Calculated properties

With PET-OMat-S (machine-learned potential), we obtain for tetragonal Y₅AuIn₄ (P4/mmm) a K_0 of 60 GPa.
Calculations on Ti4MoN5 (I4/mmm) with SCAN+rVV10 yield a mean density of states in a window of roughly ±0.2 eV centred on E_F of 0.423 states/eV per atom.
Calculations on rhombohedral Sb₃AsN₁₂ (R3m) with DFT (LDA) (remark: doubtful: the gap is so narrow that the bands may be crossed or inverted) yield a computed minimum direct band gap of 0.329 eV.
With DFT-r2SCAN, we obtain for K2TaCl6 (Fm-3m) a formation energy of -1.84 eV per atom. Measurements on it find a formation enthalpy of -1684 kJ/mol (powder, 298.15 K, National Bureau of Standards evaluation of thermochemical measurements).
Calculations on tetragonal Ti₄AlN₄ (I4/m) with DFT-PBEsol yield a wavenumber of the lowest-lying optical phonon at the Brillouin zone centre (negative if imaginary) of 168.3 cm^-1.
Calculations on rhombohedral In₆AlSb₇ (R3) with SevenNet-0+D3(BJ) (machine-learned potential) yield a volume of 34.2 A^3/atom.
With DFT-PBEsol, we obtain for β1-Cu3Al (Fm-3m) (-0.5% uniaxial strain along [111]) a mean density of states in a window of roughly ±0.2 eV centred on E_F of 0.266 states/eV per atom, a Fermi velocity averaged over the Fermi surface of 11.80 10⁵ m/s, an E_strain of 0.275 meV atom⁻¹ and a tension-positive uniaxial stress of -1.425 GPa.
Calculations on monoclinic C₇H₁₂Cl₆N₆O₆ (C2) (under 3 GPa) with rVV10 yield a wavenumber of the lowest-lying optical phonon at the Brillouin zone centre (negative if imaginary) of 55.15 cm^-1.
Calculations on hexagonal MoIr₇ (P6̄m2) with DFT-r2SCAN (remark: without LO-TO splitting) yield a highest-frequency Γ mode without LO–TO splitting of 208 cm^-1.
With vdW-DF-C09, we obtain for trigonal WMo₅N₃ (P3m1) (under biaxial strain of +3% in the (0001) plane, other dimensions fixed) a computed electronic band gap of 0.00 eV.
Calculations on monoclinic MnFe₅CoGe (Pm) with DFT-r2SCAN yield a magnetic moment per atom of 2.23 Bohr magnetons per atom.
Calculations on Sc4As2SbSe (P2/m) (+1.2% biaxial strain in the (001) plane) with DFT-PBEsol yield a mean density of states in a window of roughly ±0.2 eV centred on E_F of 0.294 states/eV per atom, an E_strain of 2.590 meV atom⁻¹ and a mean biaxial stress (tension positive) of 1.706 GPa.